DFT results

Compound	Symmetry	System	Functional	Remark	Result	experiment
ordered GeS0.5Te0.5	Cm	(010) slab, 8.0 Å thick	HSE06 hybrid DFT	-	ionization potential 5.10 eV	-
ordered Mg0.25Zn0.75Te	Pmm2	antimony replacing zinc (Sb_Zn) (site 2 of 2), on 1 of 12 sublattice sites	r2SCAN meta-GGA	-	calculated widest gap near the Fermi level 0.564 eV; calculated gap between filled and empty levels 0.564 eV	undoped Mg0.25Zn0.75Te (alloy, F-43m): band gap = 2.4 eV (UV-vis-NIR transmittance)
2H-TaS2	-	2D sheet, N = 2 layers	PBE+D3(BJ)	-	mean distance to the nearest neighbour 2.468 Å; height between the outermost atoms 9.027 Å; mean spacing of the layers 5.886 Å	-
Ga4PAsSb2	Cm	(010) surface, 8.3 Å film	rSCAN	-	ionization potential 5.11 eV	-
Ni5Co4Fe3	Pmmm	-	DFT (PBE)	-	lattice constant a 3.533 Å; lattice constant b 3.579 Å; lattice constant c 10.54 Å	-
In4TeSeS2	Pm	sheet, 2 layers	HSE06@PBE	-	calculated band gap 1.77 eV	-
PtGeSe	Pca21	(100) surface, 9.0 Å film	PET-MAD-S 1.6 (machine-learned potential)	-	surface energy 1.03 J/m2	-
BAlAsSb	R3m	-	r2SCAN meta-GGA	-	calculated band gap 0.93 eV	-
β-SrSi2	I4_1/amd	(110) slab, 10.9 Å thick	DFT (PBEsol)	-	surface energy 0.80 J/m2	-
ZnNiSe2	R-3m	(11-20) slab, 3.6 Å thick	MACE-MPA-0 (machine-learned potential)	-	surface energy 0.27 J/m2	-
Al5GaAsP5	Pmm2	-	DFT-LDA	-	calculated band gap 1.33 eV	-
Sn2PbSSe2	P-3m1	(10-10) slab, 3.6 Å thick	DFT (PBEsol)	-	mean distance to the nearest neighbour 2.650 Å; distance between the film's outermost nuclei 3.134 Å; shortest distance between two atoms 2.560 Å	-
BiSb	P2_1/m	-	PET-OMat-S (machine-learned potential)	-	volume 34.8 Å³/atom	-
Ge2SiN4	Cc	neutral missing silicon atom (V_Si), supercell size: 28 atoms, reference: pure elements	DFT (PBEsol)	-	formation energy 10.41 eV	-
ordered GaP0.75As0.25	R-3m	selenium replacing arsenic (Se_As), on 1 of 4 sublattice sites	vdW-DF2	doubtful: it includes the strain energy of another functional's geometry	substitution energy 0.22 eV	-
β-GaN	-	(110) slab, 11.0 Å thick	PBE+D2	-	electron affinity 3.99 eV	GaN (P63mc): electron affinity = 4.11 eV (n-type)
PdPtGeSi	Pm	neutral missing silicon atom (V_Si) (next to 2 Pd and 4 Pt), supercell size: 32 atoms, reference: pure elements	PET-OMAD-S (machine-learned potential)	-	formation energy 1.62 eV	-
Ga2BaAs2	P2_1/c	(010) slab, 4.9 Å thick	DFT (PBEsol)	-	electron affinity 2.94 eV	-
ordered In0.25Ga0.75As	P-43m	-	DFT (PBEsol)	-	volume 24.0 Å³/atom	-
MoB2	P6_3/mmc	neutral missing boron atom (V_B) (site 3 of 3), 48-atom simulation cell	DFT (PBEsol)	-	density of states within about 0.4 eV of the Fermi level 0.293 states/eV per atom	-
SiC	I-4m2	boron replacing carbon (B_C), biaxial ε∥ = +1% on (001), doping level 1/16	DFT (PBE)	-	calculated widest gap near the Fermi level 0.962 eV; calculated gap between filled and empty levels 0.000 eV	undoped SiC (phase not stated): band gap = 2.3 eV (298 K, one of two polymorphs)
Sn3Ge4Si5	P3m1	-	DFT (PBEsol)	-	lattice constant a 4.070 Å; lattice constant c 20.24 Å	-
tetragonal perovskite PbBaO3	-	-	DFT (PBE)	-	formation energy -1.63 eV/atom	-
NiRu2	P-3m1	(11-20) slab, 5.3 Å thick	AM05	-	density of states within about 0.2 eV of the Fermi level 1.477 states/eV per atom	-